{"compound": "(11-20) CdZnSe2 surface", "space_group": "R3m", "system": "10.3 Å thick", "method": "DFT (PBEsol)", "mean nearest-neighbor separation [angstrom]": 2.460, "film thickness t from the outermost nuclear positions [angstrom]": 8.907, "separation of the closest pair of atoms [angstrom]": 2.381}
{"compound": "Sr2ZrSnO6", "space_group": "P4/mmm", "method": "MACE-MPA-0 (machine-learned potential)", "bulk modulus B [GPa]": 145}
{"compound": "orthorhombic tridymite (SiO2)", "space_group": "C2221", "experiment": "volume 15.08 Å³/atom (diffraction)", "method": "non-SCC DFTB (tight binding)", "volume per atom [Å³ per atom]": 13.9}
{"compound": "CrOCl", "space_group": "Pmmn", "system": "nanosheet, thickness of 3 layers", "method": "r2SCAN+rVV10", "directionally averaged hole effective mass (harmonic mean) [m_e]": 0.881, "maximum spin magnetic moment on a single atom [Bohr magnetons]": 2.436}
{"compound": "Mo6AlSi", "space_group": "Pm-3", "system": "neutral aluminum-site vacancy, supercell of 32 atoms", "method": "DFT (PBE)", "average outward breathing displacement of the defect's nearest neighbours [angstrom]": -0.048, "maximum displacement of a host atom from its unrelaxed position [angstrom]": 0.049}
{"compound": "Ni3Sn4", "space_group": "C2/m", "method": "DFT (r2SCAN)", "separation of the closest pair of atoms [angstrom]": 2.533}
{"compound": "(111) Fe surface", "space_group": "Fm-3m", "system": "5.9 Å thick", "method": "DFT (PBEsol)", "remark": "doubtful", "electronic DOS in a window of about ±0.2 eV centered on the Fermi energy [states/eV per atom]": 2.108, "spin polarization near the Fermi level [%]": 7.20, "maximum spin magnetic moment on a single atom [Bohr magnetons]": 1.253}
{"compound": "(10-10) Cr3NiSb4 surface", "space_group": "P-3m1", "system": "10.3 Å thick", "method": "DFT (LDA)", "remark": "doubtful: it includes the strain energy of another functional's geometry", "surface energy γ [J/m^2]": 1.28}
{"compound": "GeSi2N4", "space_group": "Pm", "system": "neutral nitrogen-site vacancy (site 8 of 8), supercell of 28 atoms", "method": "DFT (PBEsol)", "average outward breathing displacement of the defect's nearest neighbours [angstrom]": -0.020, "maximum displacement of a host atom from its unrelaxed position [angstrom]": 0.053}
{"compound": "VTaNbC3", "space_group": "P3m1", "system": "substitutional zirconium on the niobium site, sublattice concentration 1/4", "method": "DFT (r2SCAN)", "lattice constant a [angstrom]": 3.126, "c lattice constant [angstrom]": 7.535, "doped-site bond distance d_avg, averaged over the 6 nearest neighbours [angstrom]": 2.273, "ΔV/V (per-atom volumes) [%]": 1.346}
{"compound": "Li4Au2SiSn", "space_group": "R3m", "system": "neutral gold-site vacancy (11-fold site), supercell of 32 atoms", "method": "DFT (PBE)", "electronic DOS in a window of about ±0.4 eV centered on the Fermi energy [states/eV per atom]": 0.267}
{"compound": "In3GaS4", "space_group": "Pm", "method": "DFT (PBEsol)", "conduction-band effective mass [m_e]": 0.26}